Formula, Space group, System, Functional, Computed band gap [eV], measured
trigonal AlGa2P2As, "P3m1, No. 156", in the unit cell of In2AlP2As, HSE03, 0.78, -
trigonal FeMn2O3, "P-3m1, No. 164", -, RPBE, 0.00, -
Li2H2AsCl, Pm, on the lattice of Li2H2PCl, vdW-DF, 0.00, -
orthorhombic LiHS, "Ama2, No. 40", -, HSE, 4.62, -
monoclinic Hf2CaBaO6, "Pm, No. 6", uniaxial [010] strain of +2.25%, HSE06@PBE, 5.23, -
open-framework Si (Si24), "Cmcm, No. 63", "uniaxial ε_[010] = -3.6%, ε⊥ = 0", SCC-DFTB (tight binding), 1.97, "unstrained Si (orthorhombic o-Si24 (CAS zeolite type), Cmcm): band gap = 1.3 eV (quasidirect, approximate)"
trigonal Sn2AuPd, "P-3m1, No. 164", -, r²SCAN, 0.00, -
La4Ti3O12, R-3, -, GGA-PBE, 3.02, "band gap = 3.9 eV (powder, diffuse reflectance)"
hexagonal TaTi, "P-6m2, No. 187", -, PW91, 0.00, -
monoclinic AlScY2N4, "P2/m, No. 10", -, r²SCAN, 0.68, -
cubic SnCaO3, -, -, HSE06@PBE, 3.06, "SnCaO3 (Pnma): band gap = 4.6 eV (powder, diffuse reflectance)"
tetragonal TiSnBa2O6, "P4/mmm, No. 123", -, optB88-vdW, 1.99, -